Simulation summary

RuAl2 [I4/mmm] was studied in DFT (r2SCAN), where its ΔHf equals -0.7 eV atom⁻¹.
delafossite CuRhO2 was studied in DFT (r2SCAN), where its atomic volume equals 12 Å³/atom. Measurements on CuRhO2 (R-3m) find a volume of 11.71 Å³/atom (diffraction).
Fe4Pd5 [I4/mmm] was studied in DFT (r2SCAN), where its ΔHf equals -0.1 eV atom⁻¹.
Li3Zn2SbO6 [C2/m] was studied in r²SCANh, where its atomic volume equals 10 Å³/atom.
Li2MnSnSe4 [I-4] was studied in DFT (r2SCAN), where its total magnetic moment per atom equals 0.0 μB/atom.
Ga7AlP8 [F-43m] was studied in DFT (r2SCAN), where its λ (r2SCAN, 0.1 holes/atom) equals 0.32, its r2SCAN logarithmically averaged phonon energy ħω_log at a doping of 0.1 holes per atom equals 22.7 meV, its anisotropic Tc at a doping of 0.1 holes per atom (r2SCAN) equals 0.2 K and its SC transition temperature (r2SCAN, hole-doped, 0.1 h⁺/atom) equals 0.2 K.
Within r²SCAN+rVV10, AgAlTeS [Cc] is found to have a shear modulus G of 18 GPa and an E of 49 GPa.
Within DFT (r2SCAN), a (010)-oriented ordered Zr0.75Ti0.25N surface [Cmmm] is found to have a γ_surf of 1.6 J/m².
Within DFT (r2SCAN), Ho3Pd2Ga9 [Immm] is found to have a ΔHf of -0.7 eV atom⁻¹.
Y3S4 [Cmmm] was studied in DFT (r2SCAN), where its total magnetic moment per atom equals 0.0 μB/atom.
Within r²SCAN+U, Mg5O2(AsO4)2 [P-1] is found to have a bulk modulus of 63 GPa.
La2Cu15Al2 [R-3m] was studied in anisotropic Eliashberg theory in PBEsol, where its critical temperature within the anisotropic Migdal–Eliashberg formalism equals 0.9 K.
Ti4SiN2 [Cmcm] was studied in anisotropic Eliashberg theory in PBEsol, where its critical temperature within the anisotropic Migdal–Eliashberg formalism equals 0.3 K.
Within r²SCAN+D4, the (01-18) surface of Ge5Te6 [R-3m] (remark: perhaps lowered by a distortion) is found to have a γ_surf of 0.3 J/m².
Within PBE0, thortveitite-type Cd2As2O7 [C2/m] is found to have an atomic volume of 14 Å³/atom. Measurements on it find a volume of 13.55 Å³/atom (293 K, diffraction).
The (2-1-16) surface of Au6Cd8Al [R-3] was studied in DFT (r2SCAN), where its work function φ equals 4.3 eV.